Computed values

Task: estimate the HSE06 result for HgAg2GeS4 (space group I-42m, tetragonal) (biaxially strained by -3% in the (001) plane).
Answer: calculated energy gap 1.40 eV

Task: estimate the HSEsol result for Zn2Ag2Y (space group I4/mmm, tetragonal) (biaxially strained by -2.4% in the (110) plane).
Answer: calculated energy gap 0.00 eV

Task: estimate the HSE06 result for Ag2SbAlS4 (space group I-4, tetragonal).
Answer: calculated energy gap 1.84 eV

Q: What does HSE06 give for NbBiPb2O6 (space group P4/mmm, tetragonal)?
A: The calculated energy gap is 0.00 eV.

Task: estimate the r²SCAN result for In2Ge2Ga2Te5Se (space group Amm2).
Answer: calculated energy gap 0.00 eV

Q: What does PBEsol give for AlW2Ti3 (space group P4/mmm, tetragonal)?
A: The calculated energy gap is 0.00 eV.

Task: estimate the evGW0@r2SCAN result for SnCa2GeS4 (space group P2/m, monoclinic).
Answer: calculated energy gap 1.99 eV

Q: What does HISS+SOC give for ReSSe (space group P3m1, trigonal)?
A: The calculated energy gap is 0.00 eV.
In experiments on ReSSe (alloy, P-1), the optical gap is 1.39 eV (exciton peak in optical absorption).

Q: What does LC-ωPBE+SOC give for n = 3 Ruddlesden–Popper Ti3Sr4O10 (biaxially strained by -1% in the (001) plane)?
A: The calculated energy gap is 8.68 eV.
In experiments on Ti3Sr4O10 (I4/mmm), the band gap is 3.39 eV (film, 49.3 nm, in the basal plane, ellipsometry and reflectivity).

Task: estimate the HSE06 result for Rh (metallic rhodium) (space group P6_3/mmc, hexagonal) (biaxially strained by -1% in the (0001) plane).
Answer: calculated energy gap 0.00 eV
As measured, unstrained Rh (phase not stated) has a band gap of 0 eV (a metal, no gap).

Task: estimate the HSE06 result for ScBrI2 (space group P21/m).
Answer: calculated energy gap 2.66 eV

Q: What does LDA give for In3AgAs2S2 (space group P-4m2, tetragonal) (pressurized to 4.5 GPa)?
A: The calculated energy gap is 0.00 eV.